Simulation summary

Within DFT (LDA), Mg2Pb3S3Se2 in R-3m (+2% isotropic strain within the (10-10) plane) is found to have a V/N of 23.3 A^3/atom. In4GaAlAs6 in P3m1 was studied in PET-OMAD-S+D3(BJ) (machine-learned potential), where its Hill-averaged shear modulus G_H equals 27.16 GPa, its E_VRH equals 71.22 GPa, its C11 equals 100.5 GPa, its C12 equals 49.91 GPa, its C13 equals 35.50 GPa and its C33 equals 123.6 GPa. Mo2Al3 in C2/m was studied in MS-PBEl, where its V/N equals 15.2 A^3/atom. SrPtCuZn in R3m was studied in DFT-HSE06, where its N(E) within ~0.2 eV of E_F equals 0.349 states/eV per atom and its Fermi velocity averaged over the Fermi surface equals 7.057 10⁵ m/s. Ge6SiC in P3m1 ((0001) in-plane biaxial strain of +1.5%, no out-of-plane cell relaxation) was studied in DFT-PBEsol, where its N(E) within ~0.2 eV of E_F equals 0.101 states/eV per atom, its E_strained − E_unstrained equals 5.287 meV atom⁻¹ and its mean in-plane stress σ_∥ (positive = tensile) equals 2.773 GPa. In the lab, unstrained ZnSe (F-43m) shows a volume of 22.55 Å³/atom (diffraction). Within DFT-r2SCAN, sphalerite zinc selenide (uniaxial strain ε = +1.5% along [110]) is found to have a V/N of 22.9 A^3/atom. Within MACE-MPA-0 (machine-learned potential), LuTaN2O in Ima2 (remark: doubtful; without LO-TO splitting) is found to have a maximum zone-center phonon frequency (no LO-TO splitting) of 893 cm⁻¹. Within TPSS, PbWO3 in Pm-3m is found to have a N(E) within ~0.2 eV of E_F of 0.408 states/eV per atom. Y2ZnCo3 in R-3m was studied in PBEsol+DMFT, where its computed bandgap energy equals 0.00 eV. LaAg3Zn2 in P6/mmm (cell parameters taken from LaPt3Zn2) was studied in DFT-PBEsol, where its ρλ product along [001] equals 7.479 10⁻¹⁶ Ω m². Within DFT-HSE06, InAl2BN4 in P-42m (external pressure of 7.5 GPa) is found to have a computed direct band gap of 3.523 eV. Within DFT-HSE06, ScInPbCl6 in P312 (on the lattice of ScInPbBr6) is found to have a computed bandgap energy of 4.85 eV. Cr2Mn in Cmcm (+0.8% biaxial strain in the (010) plane) was studied in DFT-HSE06, where its N(E) within ~0.2 eV of E_F equals 0.689 states/eV per atom, its E_strained − E_unstrained equals 2.351 meV atom⁻¹ and its mean in-plane stress σ_∥ (positive = tensile) equals 4.335 GPa. Within DFT-PBEsol, K4AgCl5 in R-3m is found to have a bulk modulus K of 24 GPa. Within DFT-PBEsol, Pt8NiPd in P4/m (+1.6% isotropic strain within the (001) plane) is found to have a N(E) within ~0.2 eV of E_F of 1.715 states/eV per atom, a spin polarization near the Fermi level of -16.30 %, a maximum local spin moment of 0.667 μ_B, an E_strained − E_unstrained of 5.532 meV atom⁻¹ and a mean in-plane stress σ_∥ (positive = tensile) of 3.508 GPa. Within PET-MAD-S 1.6+D3(BJ) (machine-learned potential), Mg2Cd3S3Se2 in R3m (+3% isotropic strain within the (0001) plane) is found to have a lowest optical-branch frequency at the BZ center (negative for an imaginary mode) of 30.43 cm⁻¹. Within TASK, SrNa2SiS3Se in Cm is found to have a CBM effective mass of 0.64 mₑ. Within r2SCAN+rVV10, SrNiF6 in R-3m (-4.5% biaxial strain in the (11-20) plane, other dimensions held) is found to have an E_strained − E_unstrained of 33.24 meV atom⁻¹ and a mean in-plane stress σ_∥ (positive = tensile) of -11.54 GPa. Within SevenNet-0 (machine-learned potential), V4ZnInN2 in P-6m2 is found to have a formation energy from the elements of -0.64 eV per atom. Within DFT-HSE06, Cu2Si in Immm is found to have a V/N of 12.3 A^3/atom. Within PET-OMat-S (machine-learned potential), LiAgAlGaS4 in I-4 is found to have a V/N of 20.9 A^3/atom. Cs2SnCl2I2 in I4/mmm (+0.8% isotropic strain within the (100) plane) was studied in DFT (LDA), where its lowest optical-branch frequency at the BZ center (negative for an imaginary mode) equals 26.25 cm⁻¹. Within DFT-PBEsol, YScIn2N4 in I-4m2 (remark: doubtful) is found to have a static dielectric constant κ of 59.7. K2TaRuO6 in Fm-3m was studied in DFT-HSE06 (remark: not the ground state), where its net magnetic moment μ equals 0.30 Bohr magnetons per atom. Li2SrI4 in C2/m was studied in DFT-r2SCAN, where its computed bandgap energy equals 4.63 eV. CsTiO6I in P312 was studied in DFT-r2SCAN, where its static dielectric constant κ equals 9.5. Within DFT-r2SCAN, Cs2Rb2Au2AsP in Pm is found to have a ρ of 5.664 g/cm^3, a mean nearest-neighbour (NN) spacing of 3.004 Å, a unit-cell parameter a of 6.561 Å, a cell length b of 6.653 Å, a c-axis length of 6.638 Å and a conventional unit cell angle β of 108.6 °. Sc2GaAlN4 in P4mm was studied in DFT-HSE06, where its ρ equals 4.955 g/cm^3, its mean nearest-neighbour (NN) spacing equals 2.033 Å, its unit-cell parameter a equals 3.097 Å, its c-axis length equals 8.476 Å and its average nearest-neighbor distance at the 6-coordinate Ga site equals 2.143 Å. Y2ZnAl in Imm2 was studied in DFT-PBEsol, where its bulk modulus K equals 62 GPa. Within PET-OMAD-S (machine-learned potential), NaLi2SeCl in I4mm (remark: without LO-TO splitting) is found to have a maximum zone-center phonon frequency (no LO-TO splitting) of 410 cm⁻¹. Within MACE-MPA-0 (machine-learned potential), MnSnF6 in P-1 (remark: not the ground state) is found to have a lowest optical-branch frequency at the BZ center (negative for an imaginary mode) of 61.71 cm⁻¹. Na3PTe4 in I-43m was studied in DFT (LDA) (remark: doubtful: it includes the strain energy of another functional's geometry), where its formation energy from the elements equals -0.45 eV per atom.